DFT results

Nb4VCr (Amm2); r²SCAN; atomic volume 16.2 Å^3/atom
YMgB4 (P6/mmm), 1 + 1 superlattice; PET-OMAD-S (machine-learned potential); atomic volume 10.6 Å^3/atom
barium pernitride (BaN₂) (C2/c); HISS+SOC; atomic volume 18.4 Å^3/atom; vs expt.: volume = 18.37 Å³/atom (295 K, diffraction)
Co3Nb2O8 (P-1); HSE12s; atomic volume 11.0 Å^3/atom
Al₄LuTi₂ (I4/mmm); HSE06; atomic volume 17.9 Å^3/atom
Cu₂LaO₆Y (R32); WC; atomic volume 11.0 Å^3/atom
TaMoN (P4/nmm); r²SCAN+SOC; atomic volume 12.3 Å^3/atom; vs expt.: volume = 12.34 Å³/atom (diffraction)
CdMg₂Se₃TeZn (Pmm2); HSE06; atomic volume 27.7 Å^3/atom
GeI₆InSb (P312); PBEsol; atomic volume 40.6 Å^3/atom
AgCuGeHgS₄ (I4̄); PET-OMat-S (machine-learned potential); atomic volume 22.0 Å^3/atom
hexagonal yttrium oxysulphide (P3̄m1); r²SCAN; atomic volume 16.4 Å^3/atom
titanium mononitride (TiN) (P6̄m2); OFR2; atomic volume 9.7 Å^3/atom; vs expt.: TiN (Fm-3m): volume = 9.51 Å³/atom (diffraction)
AgAu (I4₁/amd); r²SCAN+SOC; atomic volume 17.3 Å^3/atom
Cu₂Ga₃ (P3̄m1), uniaxial strain ∥ [0001]: +0.75%; r²SCAN; atomic volume 15.0 Å^3/atom
ordered AlP₀.₆Sb₀.₄ (R3m), (101̄0) plane strained biaxially by -3%; PBEsol; atomic volume 22.8 Å^3/atom
magnesia (MgO) (P3m1); PBEsol; atomic volume 11.9 Å^3/atom; vs expt.: MgO (Fm-3m): volume = 9.33 Å³/atom (298 K, diffraction)
Al₃NP₂ (P3m1); SCAN+rVV10; atomic volume 16.7 Å^3/atom
Ag2SnPbBr6 (Cm); r²SCAN; atomic volume 36.8 Å^3/atom
Cd₃S₂Te₂Zn (P3m1), at 6 gigapascals; optB88-vdW+U; atomic volume 26.1 Å^3/atom
Li₇O₆Ta (R3), (0001) plane strained biaxially by +2.4%; PET-OMat-S+D3(BJ) (machine-learned potential); atomic volume 9.3 Å^3/atom
CuHg2AlSe4 (I-4); PET-MAD-S 1.6 (machine-learned potential); atomic volume 25.3 Å^3/atom
Al₂BaHg₂Mg (P3̄m1); SCAN; atomic volume 24.2 Å^3/atom
cobalt aluminide (CoAl) (P4/mmm); MS0; atomic volume 11.2 Å^3/atom
Ca₂O₆TiZr (C2/m); r²SCAN; atomic volume 12.1 Å^3/atom